Task: estimate the HSE06 hybrid DFT result for Mo substituting for Ge in Hf3Ge2 (P4/mbm) (1 in 12) (remark: doubtful: it includes the strain energy of another functional's geometry).
Answer: substitution energy 3.2 eV

In experiments on PbCO2Cl (C2/m), a = 5.941, b = 5.871, c = 9.421 Å (powder X-ray diffraction, on the paper's own axes).
Q: What does HSE06 hybrid DFT give for PbCO2Cl (C2/m)?
A: The lattice constant a is 6.040 Å, the lattice constant b is 5.987 Å, the lattice constant c is 9.619 Å, the density is 5.501 g/cm³, the mean distance to the nearest neighbour is 1.810 Å and the β of the conventional cell is 95.68 °.

Q: What does SevenNet-l3i5 (machine-learned potential) give for the point defect O_i^{0} in intermetallic ScHfPt (Pnma) (24-atom cell, from the pure elements)?
A: The defect formation energy is -2.2 eV.

Q: What does r2SCAN meta-GGA give for the point defect V_Ga^{0} (next to 6 Cu, 7 Ga and 1 Sc) in intermetallic ScCu5Ga7 (C2) (26-atom cell)?
A: The density of states within about 0.4 eV of the Fermi level is 0.283 states/eV per atom.

Task: estimate the mBEEF result for the point defect Sr_Ba in barium copper phosphide (Ba2Cu6P3) (P-62m) (1 in 6) (remark: doubtful: it includes the strain energy of another functional's geometry).
Answer: substitution energy 0.2 eV

Q: What does DFT (PBEsol) give for intermetallic YPd3Au4 (Immm) (remark: without LO-TO splitting)?
A: The top optical phonon is 190 cm-1.

Task: estimate the N12 result for a neutral V-on-P antisite in V5B2P (I4/mcm) (32-atom cell).
Answer: density of states within about 0.4 eV of the Fermi level 0.551 states/eV per atom

Q: What does HSEsol give for a (110) film of intermetallic Co2GaAl (about 8 Å thick)?
A: The work function is 4.8 eV.

Experiment gives MnCo2Si (Fm-3m) an ordered moment of 3.57 μB (Heusler, for Mn).
Task: estimate the r2SCAN meta-GGA result for Heusler MnCo2Si (Fm-3m).
Answer: density of states within about 0.4 eV of the Fermi level 0.308 states/eV per atom, spin polarisation near the Fermi level 84.33 % and largest spin moment on one atom 3.169 μB

Q: What does r2SCAN meta-GGA give for rubidium palladium iodide (Rb2PdI6) (I4/m)?
A: The calculated widest gap near the Fermi level is 0.399 eV and the calculated gap between filled and empty levels is 0.399 eV.

Task: estimate the DFT-LDA result for a (001) slab of cesium zinc bromide (CsZnBr3) (C2/m) (5.8 Å film).
Answer: ionization energy 6.1 eV

Q: What does DFT (PBEsol) give for Sr2SiGeH12 (R-3m)?
A: The mean electronic relative permittivity is 5.479 and the long-wavelength refractive index (mean over directions) is 2.341.

Q: What does BEEF-vdW give for intermetallic Hf2MnFe3 (R-3m)?
A: The net moment is 0.9 μB/atom.

Q: What does OFR2 give for the point defect Ga_Al (site 3 of 4) in intermetallic Ru4Cu3Al7 (P4/mmm) (7.14% Ga)?
A: The density of states within about 0.4 eV of the Fermi level is 0.329 states/eV per atom.

Task: estimate the HISS result for a sheet of In2SiS3 (P-1) (3 layers) (remark: doubtful: the k-points may have missed a band edge, or a crossing of bands).
Answer: calculated band gap 2.5 eV

Q: What does r2SCAN+SOC give for the point defect V_Ta^{0} (site 3 of 3) in Ta5As2P3 (P-6m2) (30-atom cell, from the pure elements) (remark: doubtful: it includes the strain energy of another functional's geometry)?
A: The defect formation energy is 4.5 eV.